At the r2SCAN+rVV10 level, HfTiO2S2 (P21, monoclinic) shows a volume per atom of 14 A^3/atom.
According to DFT (r2SCAN), KBe2AlO4 (P-3m1, trigonal) has a volume per atom of 9 A^3/atom.
At the DFT (r2SCAN) level, Re8CuAl5 (P4mm, tetragonal) shows a volume per atom of 14 A^3/atom.
At the r2SCANh level, CuTaSe2 (P63mc, hexagonal) shows a volume per atom of 19 A^3/atom.
At the r2SCAN+rVV10 level, Ba2BiCdO6 (Fm-3m, cubic) shows a volume per atom of 15 A^3/atom.
At the r2SCAN+rVV10 level, Mg8Ru5Os3B32 (Pmm2, orthorhombic) shows a volume per atom of 9 A^3/atom.
At the r2SCAN+rVV10 level, Na2MgSi (P63/mmc, hexagonal) shows a volume per atom of 23 A^3/atom.
According to DFT (r2SCAN), BeIn2Te4 (I-4) has a volume per atom of 32 A^3/atom.
According to DFT (r2SCAN), YAlSi (P-6m2, hexagonal) has a volume per atom of 20 A^3/atom. As measured, YAlSi (Cmcm) has a volume of 19.57 Å³/atom (diffraction).
According to DFT (r2SCAN), TmTa4B10 (Cmmm) has a volume per atom of 9 A^3/atom.
According to DFT (r2SCAN), Li3CaSbO5 (P-1, triclinic) has a volume per atom of 11 A^3/atom.
At the r2SCANh level, Sn3GeS4 (R3, rhombohedral) shows a volume per atom of 25 A^3/atom.
At the DFT (r2SCAN) level, HfTaN2 (P63/mmc, hexagonal) shows a volume per atom of 11 A^3/atom.
At the r2SCAN+rVV10 level, Cd7ZnTe8 (F-43m, cubic) shows a volume per atom of 34 A^3/atom.
According to DFT (r2SCAN), ScV3B8 (P6/mmm, hexagonal) has a volume per atom of 8 A^3/atom.
According to r2SCAN+rVV10, In4Sn(PF6)4Cl2 (C2) has a volume per atom of 17 A^3/atom.
According to DFT (r2SCAN), ReRuOsB6 (P-3m1, trigonal) has a volume per atom of 9 A^3/atom.
According to DFT (r2SCAN), Ti2Ta3Ge3 (P63/mcm) has a volume per atom of 16 A^3/atom.
At the r2SCAN+rVV10 level, ZrCoRuIn (F-43m) shows a volume per atom of 16 A^3/atom.
At the r2SCANh level, LiZn2AlS4 (I-4, tetragonal) shows a volume per atom of 20 A^3/atom.
According to DFT (r2SCAN), HfTa23C12 (P3m1, trigonal) has a volume per atom of 14 A^3/atom.
According to DFT (r2SCAN), Ba4La2Zn (I4/mmm) has a volume per atom of 49 A^3/atom.
According to HSE06+D3, germanium(IV) sulfide (GeS2) (P-3m1, trigonal) has a volume per atom of 19 A^3/atom. Experimentally, GeS2 (I-42d) has a volume of 22.88 Å³/atom (diffraction).
At the r2SCANh level, Cs2CuVO5 (P21/m) shows a volume per atom of 20 A^3/atom.